Compound, Space group, Case, Functional, Result, observed
CaRhAl, "Pnma, orthorhombic", -, r2SCAN, ΔEf -0.71 eV/atom, -
wurtzite zinc monoxide, -, -, DD-RSH-CAM, calculated Eg (DD-RSH-CAM) 3.94 eV, band gap = 3.2 eV (300 K)
lanthanum orthotantalate, "P2/c, monoclinic", -, r2SCAN0, ΔEf -3.58 eV/atom, -
Cd3AsI2Br, Pm, -, r2SCAN+rVV10, net spin moment 0.00 Bohr magnetons per atom, -
Ta3Re4Al, "I4/mmm, tetragonal", (114) face, PBEsol, surface energy γ 3.16 J m-2, -
Cs2Zr10Se15, "P321, trigonal", -, r2SCAN, density 5.55 g/cm^3; energy above the convex hull of competing phases 88 meV atom⁻¹; cohesive energy (E_coh) 5.09 eV/atom; Fermi-level density of states 0.47 per eV per atom, -
Ca2La2Re2O9, "P321, trigonal", -, HSE06, ΔEf -2.56 eV/atom, -
Sr2ZnO3, Immm, -, PBEsol, ΔEf -2.29 eV/atom, -
LiVO3·H2O, "P1, triclinic", -, r2SCAN+rVV10, volume per atom 9.5 Å³/atom, -
Mg3Pt3Au2B, "C2/m, monoclinic", -, r2SCAN, density 12.49 g/cm^3; energy above the convex hull of competing phases 107 meV atom⁻¹; cohesive energy (E_coh) 4.45 eV/atom; Fermi-level density of states 0.28 per eV per atom, -
YMg2, "P42/nmc, tetragonal", -, "a learned potential, on a structure that the potential relaxed and DFT didn't", "V_MLIP (MLIP-relaxed geometry, not DFT-relaxed) 26.14 Å³/atom; formation energy from a machine-learning potential on its own relaxed structure without DFT relaxation -0.012 eV/atom; ΔE_MLIP vs. competing phases (MLIP-relaxed, not DFT-relaxed) 86 meV atom⁻¹", "YMg2 (P63/mmc): volume = 25.47 Å³/atom (diffraction), formation enthalpy = -36.01 kJ/mol, or -0.1244 eV/atom (calorimetry)"
Ti2O3, Immm, -, r2SCAN, modulus of elasticity in shear 99 GPa; Young's modulus 255 GPa, Ti2O3 (R-3c): shear modulus = 94.5 GPa
NaZr2S3, "P-3m1, trigonal", (01-11) face, r2SCAN, surface energy γ 0.66 J m-2, -
Li2GeSe3, P21/c, -, "the study of doping limits (r2SCAN+rVV10, against HSE06's band edges)", n-type doping limit below the CBM 0.87 eV, -
Na2LiCuTe2, P-4m2, -, HSEsol, "calculated smallest direct band-gap energy Eg,dir 2.12 eV; calculated Eg (with SOC) 1.88 eV; density 4.48 g/cm^3; energy above the convex hull of competing phases -6 meV atom⁻¹", -
MgRuSi, "P4/nmm, tetragonal", -, LDA, mean formation energy of a set of vacancies 2.33 eV, -
anti-CdCl2-type dicesium oxide, "R-3m, rhombohedral", -, HSE06+D3, calculated bandgap 2.08 eV, band gap = 2.0 eV (approximate)
Ba6Sr4V6O25, P1, (1-10) surface, r2SCAN, surface energy γ 0.68 J m-2, -
Cu3TaTe4, P-43m, interstitial H, "the study of a defect (r2SCAN+rVV10, against HSE06's band edges)", "defect formation energy (DFE) with EF at the center of the band gap, under defect-favoring growth conditions 1.77 eV; formation energy of H_i⁺ at the VBM 1.25 eV", -
SrLaMnAlO6, "P4/nmm, tetragonal", -, r2SCAN+rVV10, compression modulus 204 GPa, -
GaAlSb2, P-4m2, -, r2SCAN+rVV10, density 4.90 g/cm^3; energy above the convex hull of competing phases 4 meV atom⁻¹; cohesive energy (E_coh) 3.31 eV/atom, -
CuGaSnS4, "I-4, tetragonal", "(001) face, slab: large", the study of adsorption in HSE06+D4 (starting from r2SCAN's structures), HSE06-D4 adsorption energy of CO -0.69 eV, -
MgGa2Te4, R-3m, -, r2SCAN+rVV10, density 5.21 g/cm^3; energy above the convex hull of competing phases 27 meV atom⁻¹; cohesive energy (E_coh) 3.10 eV/atom, -
lutetium sesquiselenide, "R-3m, rhombohedral", -, r2SCAN+D4, density 7.21 g/cm^3; energy above the convex hull of competing phases 83 meV atom⁻¹, -